DFT results

* orthorhombic CuSe2: GGA-PBE calculated band gap 0.00 eV [measured: CuSe2 (Pa-3): band gap 0 eV (a metal, no gap)]
* rhombohedral HfLi2Br6 (space group R-3, rhombohedral): HSE06 hybrid DFT calculated band gap 4.34 eV